{"formula": "tetragonal BaMoO4", "xc": "PBE+D3, under hydrostatic pressure", "bulk modulus B_0 [GPa]": 60, "expt.": "bulk modulus 56 GPa (scheelite, high-pressure synchrotron powder X-ray diffraction)"}
{"formula": "CsCl-type ScAu", "xc": "BLYP", "average volume per atom [Å³/atom]": 21, "expt.": "volume 19.14 Å³/atom (diffraction)"}